r2SCAN run on nickel monoaluminide [P3m1], (11-20) facet, 8.2 Å thin film (remark: doubtful: it includes the strain energy of another functional's geometry) finished: surface formation energy = 1.70 J m-2
PBEsol run on CoRh [C2/m] (remark: doubtful) finished: net spin moment = 0.86 μB/atom
HSE06 run on Cd5HgS3Se3 [P3m1] finished: calculated largest energy gap near the Fermi level = 1.043 eV, calculated HOMO-LUMO gap = 1.043 eV
r2SCAN run on willemite (zinc orthosilicate) finished: volume per atom = 12.4 Å^3/atom [experiment: volume 12.52 Å³/atom (diffraction)]